Calculated properties

According to r2SCAN+U, La4V3SiO16 [P-4m2] (remark: the magnetic order is undecided) has a largest site-resolved magnetic moment of 0.19 μ_B, a magnetic polarization J of 0.03 T and a ferromagnetic stabilization energy relative to the lowest competing magnetic order of 0.0 meV per magnetic atom.
According to r²SCAN, Co48Si23C [Pm] has a largest site-resolved magnetic moment of 1.57 μ_B, a magnetic polarization J of 0.59 T, an abs((N_↑ − N_↓)/(N_↑ + N_↓)) at E_F of 32 % and a ferromagnetic stabilization energy relative to the lowest competing magnetic order of 10 meV per magnetic atom.
According to r²SCAN, HfZr2Fe5Co [P-3m1] has a largest site-resolved magnetic moment of 2.55 μ_B, a magnetic polarization J of 0.94 T, an abs((N_↑ − N_↓)/(N_↑ + N_↓)) at E_F of 11 % and a ferromagnetic stabilization energy relative to the lowest competing magnetic order of 42 meV per magnetic atom.
According to r2SCAN+U, CrMg30CaO32 [P4/mmm] has a largest site-resolved magnetic moment of 3.16 μ_B, a magnetic polarization J of 0.08 T and a ferromagnetic stabilization energy relative to the lowest competing magnetic order of 1 meV per magnetic atom.
According to r²SCAN, Zr6Sn16RuTaO48 [P-31m] has a largest site-resolved magnetic moment of 3.31 μ_B and a magnetic polarization J of 0.07 T.
According to r²SCAN, LiTi3O4 [I4/mmm] (remark: the magnetic order is undecided) has a largest site-resolved magnetic moment of 0.66 μ_B, a magnetic polarization J of 0.05 T and an abs((N_↑ − N_↓)/(N_↑ + N_↓)) at E_F of 15 %.
At the r²SCAN level, K2NiCu4F2 [P4/nmm] (remark: the magnetic order is undecided) shows a largest site-resolved magnetic moment of 0.06 μ_B, a magnetic polarization J of 0.00 T, an abs((N_↑ − N_↓)/(N_↑ + N_↓)) at E_F of 5 % and a ferromagnetic stabilization energy relative to the lowest competing magnetic order of 0.0 meV per magnetic atom.
At the r2SCAN+U level, Sr8Cu4(AsO4)7(CO3)F [Pm] shows a largest site-resolved magnetic moment of 0.71 μ_B, a magnetic polarization J of 0.00 T and a ferromagnetic stabilization energy relative to the lowest competing magnetic order of -14 meV per magnetic atom.
According to r²SCAN, Ti2Si [P6222] has a largest site-resolved magnetic moment of 0.23 μ_B, a magnetic polarization J of 0.00 T and an abs((N_↑ − N_↓)/(N_↑ + N_↓)) at E_F of 2 %.
According to r2SCAN+U, Ba4Ni4CrO28P7 [P1] (remark: the magnetic order is undecided) has a largest site-resolved magnetic moment of 1.71 μ_B, a magnetic polarization J of 0.06 T and a ferromagnetic stabilization energy relative to the lowest competing magnetic order of -17 meV per magnetic atom.
At the r²SCAN level, Al5GaFe4 [Pmmm] shows a largest site-resolved magnetic moment of 2.27 μ_B, a magnetic polarization J of 0.00 T, an abs((N_↑ − N_↓)/(N_↑ + N_↓)) at E_F of 0.00 % and a ferromagnetic stabilization energy relative to the lowest competing magnetic order of -86 meV per magnetic atom.
According to r2SCAN+rVV10, MoIn30YSe40S8 [P1] (remark: the magnetic order is undecided) has a largest site-resolved magnetic moment of 1.98 μ_B, a magnetic polarization J of 0.02 T and a ferromagnetic stabilization energy relative to the lowest competing magnetic order of 0.0 meV per magnetic atom.
According to r²SCAN, Cu2IrLa4Si3HCl [R3m] has a largest site-resolved magnetic moment of 0.14 μ_B, a magnetic polarization J of 0.02 T, an abs((N_↑ − N_↓)/(N_↑ + N_↓)) at E_F of 22 % and a ferromagnetic stabilization energy relative to the lowest competing magnetic order of 19.2 meV per magnetic atom.
At the r2SCAN+U level, HfMnO3 [Pba2] shows a largest site-resolved magnetic moment of 4.23 μ_B, a magnetic polarization J of 0.00 T and a ferromagnetic stabilization energy relative to the lowest competing magnetic order of -12 meV per magnetic atom.
According to r²SCAN, Re4ScN3 [P-6m2] (remark: the magnetic order is undecided) has a largest site-resolved magnetic moment of 0.30 μ_B, a magnetic polarization J of 0.08 T, an abs((N_↑ − N_↓)/(N_↑ + N_↓)) at E_F of 6 % and a ferromagnetic stabilization energy relative to the lowest competing magnetic order of 1.7 meV per magnetic atom.
According to r2SCANh, K2CuV2O8 [P21] (remark: the magnetic order is undecided) has a largest site-resolved magnetic moment of 0.81 μ_B, a magnetic polarization J of 0.06 T and a ferromagnetic stabilization energy relative to the lowest competing magnetic order of 0.0 meV per magnetic atom.
At the HSEsol level, EuBi11O29S6F [P1] (remark: the magnetic order is undecided) shows a largest site-resolved magnetic moment of 6.74 μ_B and a magnetic polarization J of 0.12 T.
According to r²SCAN, ZnCo4Fe3 [Im-3m] has a largest site-resolved magnetic moment of 3.02 μ_B, a magnetic polarization J of 1.92 T, an abs((N_↑ − N_↓)/(N_↑ + N_↓)) at E_F of 68 % and a ferromagnetic stabilization energy relative to the lowest competing magnetic order of 184 meV per magnetic atom.
At the r²SCAN level, TiAuHg2 [P4/nmm] (remark: the magnetic order is undecided) shows a largest site-resolved magnetic moment of 0.42 μ_B, a magnetic polarization J of 0.00 T, an abs((N_↑ − N_↓)/(N_↑ + N_↓)) at E_F of 0.00 % and a ferromagnetic stabilization energy relative to the lowest competing magnetic order of -3 meV per magnetic atom.
According to r²SCAN, CoFe4SiB2 [I4/mcm] has a largest site-resolved magnetic moment of 2.27 μ_B, a magnetic polarization J of 1.52 T, an abs((N_↑ − N_↓)/(N_↑ + N_↓)) at E_F of 54 % and a ferromagnetic stabilization energy relative to the lowest competing magnetic order of 17 meV per magnetic atom. When CoFe4SiB2 (alloy, tetragonal Cr5B3 type, I4/mcm) is measured, the saturation moment per atom is 0.905 μB (5 K, SQUID magnetometry).
According to r²SCAN, Pd5Co2Fe5 [P4/mmm] has a largest site-resolved magnetic moment of 3.57 μ_B, a magnetic polarization J of 1.53 T, an abs((N_↑ − N_↓)/(N_↑ + N_↓)) at E_F of 50 % and a ferromagnetic stabilization energy relative to the lowest competing magnetic order of 19 meV per magnetic atom.
According to r2SCAN+rVV10, Hg24Mg7GdSbTe31 [R3m] (remark: the magnetic order is undecided) has a largest site-resolved magnetic moment of 7.02 μ_B, a magnetic polarization J of 0.04 T and a ferromagnetic stabilization energy relative to the lowest competing magnetic order of 0.0 meV per magnetic atom.
According to r2SCAN+U, V4NbMg4P15O48 [P1] (remark: the magnetic order is undecided) has a largest site-resolved magnetic moment of 2.26 μ_B, a magnetic polarization J of 0.16 T and a ferromagnetic stabilization energy relative to the lowest competing magnetic order of 0.0 meV per magnetic atom.
At the r²SCAN level, YTiGe [I4/mmm] shows a largest site-resolved magnetic moment of 0.99 μ_B, a magnetic polarization J of 0.34 T, an abs((N_↑ − N_↓)/(N_↑ + N_↓)) at E_F of 42 % and a ferromagnetic stabilization energy relative to the lowest competing magnetic order of 88 meV per magnetic atom.
At the r²SCAN level, AlMgGdO4 [P21/c] (remark: the magnetic order is undecided) shows a largest site-resolved magnetic moment of 6.87 μ_B, a magnetic polarization J of 0.00 T and a ferromagnetic stabilization energy relative to the lowest competing magnetic order of 0.0 meV per magnetic atom.
At the r²SCAN level, Lu6Nb3C8 [P1] shows a largest site-resolved magnetic moment of 0.03 μ_B and an abs((N_↑ − N_↓)/(N_↑ + N_↓)) at E_F of 4 %.
According to r²SCAN, Mn2As2O7 [P21/c] has a largest site-resolved magnetic moment of 4.15 μ_B, a magnetic polarization J of 0.00 T and a ferromagnetic stabilization energy relative to the lowest competing magnetic order of -36 meV per magnetic atom.
At the r²SCAN level, Nb4Na13O17 [P-1] (remark: the magnetic order is undecided) shows a largest site-resolved magnetic moment of 0.84 μ_B.
At the r²SCAN level, Cu4YBa3O8 [P4/mmm] (remark: the magnetic order is undecided) shows a largest site-resolved magnetic moment of 0.48 μ_B, a magnetic polarization J of 0.01 T, an abs((N_↑ − N_↓)/(N_↑ + N_↓)) at E_F of 82 % and a ferromagnetic stabilization energy relative to the lowest competing magnetic order of -53 meV per magnetic atom.
According to r²SCAN, MoIn15O24 [C2] (remark: the magnetic order is undecided) has a largest site-resolved magnetic moment of 1.33 μ_B, a magnetic polarization J of 0.00 T, an abs((N_↑ − N_↓)/(N_↑ + N_↓)) at E_F of 0.00 % and a ferromagnetic stabilization energy relative to the lowest competing magnetic order of -2 meV per magnetic atom.
At the r2SCAN+U level, NiLa2GeO6 [R-3] shows a largest site-resolved magnetic moment of 1.69 μ_B, a magnetic polarization J of 0.00 T and a ferromagnetic stabilization energy relative to the lowest competing magnetic order of -9 meV per magnetic atom.
According to r²SCAN, Ni8Ru [I4/mmm] has a largest site-resolved magnetic moment of 1.55 μ_B, a magnetic polarization J of 0.92 T, an abs((N_↑ − N_↓)/(N_↑ + N_↓)) at E_F of 55 % and a ferromagnetic stabilization energy relative to the lowest competing magnetic order of 79 meV per magnetic atom.